DFT results

Crystal & Space group & Case & observed & Method & Remark & Result \\
\hline
tetragonal Al$_2$As$_4$BGa & No. 111 & (001) plane strained biaxially by +2.4%, remaining dimensions unchanged & - & HSE06@PBE & - & calculated energy band gap 0.99 eV \\
Lu2GaAlO6 & Cm & - & - & HSEsol & - & calculated lowest direct bandgap 5.008 eV \\
rock-salt scandium monosulfide & - & - & volume 17.23 Å³/atom (diffraction) & DFT (LDA) & - & V/N 16.5 Å3/atom \\
cubic Co$_7$Ge$_6$Ti$_4$ & No. 229 & uniaxial strain ε = +2% along [111] & - & RPBE & - & ΔE vs. the undeformed cell 3.837 meV per atom; σ$_{uniaxial}$ (tensile > 0) 4.819 GPa \\
Rb2PbCdCl6 & P4/mmm & - & - & SCAN & - & calculated lowest direct bandgap 2.735 eV \\
rhombohedral LiInTe$_2$ (lithium indium telluride) & No. 166 & - & - & SevenNet-l3i5 (machine-learned potential) & - & V/N 27.8 Å3/atom \\
berlinite aluminum phosphate & - & under +4.5% shear between [0001] and [11$\bar{2}$0] & - & DFT-PBE & - & mean nearest-neighbour (NN) spacing 1.572 angstrom; minimum first-shell distance around P 1.533 angstrom; maximum distance from P to its first-shell neighbors 1.544 angstrom \\
BaSrHf2O6 & I-42m & - & - & DFT-PBEsol & - & V/N 13.9 Å3/atom \\
rhombohedral Cd$_2$SeTe & No. 160 & - & - & DFT-PBE & - & relative total energy (Pmc21 phase taken as zero) 3.74 meV per atom \\
TiWAl & Fmm2 & -2.4% uniaxial strain along [010] & - & DFT-PBEsol & - & maximum distance from Ti to its first-shell neighbors 3.266 angstrom; mean transverse strain ε$_{trans}$ 0.664 % \\
trigonal Cd$_5$HgS$_2$Se$_4$ & No. 156 & - & - & PET-OMat-S (machine-learned potential) & - & compression modulus 46 GPa \\
rhombohedral As$_3$PSn$_6$ & No. 166 & - & - & DFT-PBEsol & doubtful & average DOS within approximately ±0.2 eV of the Fermi level 0.278 states/eV per atom \\
tetragonal BrCl$_4$Cu$_5$ & No. 139 & - & - & PBE+D3(BJ) & doubtful & conduction-band effective mass 0.25 m0 \\
trigonal FeMnNi & No. 156 & - & - & MEAM (force field) & - & elastic tensor component C$_{44}$ 43.77 GPa; Poisson's ratio (Voigt–Reuss–Hill average) 0.349; aggregate compressional wave velocity V$_P$ 5.458 km/s; aggregate shear-wave velocity V$_S$ 2.631 km/s; Debye temperature (elastic) 387.3 K \\
orthorhombic MgO$_4$Zn$_3$ & No. 38 & uniaxial strain ε = -1% along [100] & - & rigid-ion Morse (force field) & - & V/N 12.3 Å3/atom \\
cubic barium titanate & No. 221 & (110) plane strained biaxially by +1.5%, remaining dimensions unchanged & - & DFT-PBE & - & ΔE vs. the undeformed cell 6.870 meV per atom; average in-plane stress (tensile positive) 5.460 GPa \\
orthorhombic B$_2$CoTa & No. 62 & - & - & DFT-PBE & - & maximum atom-resolved spin moment 0.000 μB \\
monoclinic HfPtS$_4$ & No. 10 & uniaxial strain ε = +3% along [100] & - & HSE06@PBE & - & calculated lowest direct bandgap 1.794 eV \\
orthorhombic Cs$_4$Si$_3$Te$_3$ & No. 42 & - & - & DFT (r2SCAN) & - & lattice parameter along the a axis 9.196 angstrom; unit-cell edge length b 11.25 angstrom; length of lattice vector c 16.77 angstrom; density ρ 3.826 g/cm3; mean nearest-neighbour (NN) spacing 3.021 angstrom \\
HfZr2Nb2N5 & I4mm & at 5 GPa & - & DFT-PBE & - & calculated energy band gap 0.00 eV \\
trigonal Cd$_3$SeTe$_2$ & No. 164 & - & - & DFT-PBE & - & V/N 27.2 Å3/atom \\
AgCu2Al & F-43m & - & - & PET-OMat-S (machine-learned potential) & - & compression modulus 116 GPa \\
rhombohedral EuMnO$_2$ & No. 166 & biaxially strained by +1% in the (0001) plane & - & DFT-PBE & not the ground state & lattice parameter along the a axis 3.456 angstrom; length of lattice vector c 15.92 angstrom; density ρ 7.227 g/cm3; mean nearest-neighbour (NN) spacing 2.363 angstrom; minimum first-shell distance around O 2.327 angstrom; maximum distance from O to its first-shell neighbors 2.470 angstrom \\
rock-salt chromium nitride & No. 225 & - & volume 8.92 Å³/atom (diffraction) & DFT-PBE & not the ground state; doubtful & V/N 9.0 Å3/atom \\
monoclinic AlAs$_3$GaIn$_3$N$_2$ & No. 8 & - & - & SevenNet-l3i5 (machine-learned potential) & - & ΔH$_f$ -0.15 eV/atom \\
monoclinic HfO$_5$W & No. 5 & biaxially strained by +2.4% in the (100) plane & - & SCAN & - & calculated lowest direct bandgap 2.608 eV \\
monoclinic GaInTe$_3$ & No. 12 & - & - & DFT-PBE & - & ΔH$_f$ -0.19 eV/atom \\
tetragonal CNNb$_2$ & No. 123 & biaxially strained by -1% in the (001) plane & - & DFT (r2SCAN) & - & lattice parameter along the a axis 3.113 angstrom; length of lattice vector c 4.467 angstrom; density ρ 8.125 g/cm3; mean nearest-neighbour (NN) spacing 2.201 angstrom; minimum first-shell distance around C 2.201 angstrom; maximum distance from C to its first-shell neighbors 2.233 angstrom \\
monoclinic IrO$_4$Ta & No. 14 & - & - & MACE-MPA-0 (machine-learned potential) & - & VRH shear modulus G 91.30 GPa; polycrystalline Young's modulus (Hill) 245.4 GPa; Poisson's ratio (Voigt–Reuss–Hill average) 0.344; aggregate compressional wave velocity V$_P$ 5.803 km/s; aggregate shear-wave velocity V$_S$ 2.829 km/s; Debye temperature (elastic) 430.7 K \\
galena (lead sulfide) & - & - & a = 5.92 Å (NaCl type, 298 K), density 7.57 g/cm³ (galena, 295.55 K, natural galena) & r²SCAN+rVV10 & - & lattice parameter along the a axis 5.946 angstrom; density ρ 7.558 g/cm3; mean nearest-neighbour (NN) spacing 2.973 angstrom; closest interatomic contact involving lead 2.973 angstrom \\
W2TaSi3 & Cm & - & - & DFT-PBEsol & - & V/N 14.7 Å3/atom \\
tetragonal MoO$_5$Zr & No. 107 & - & - & DFT (r2SCAN) & - & V/N 19.4 Å3/atom \\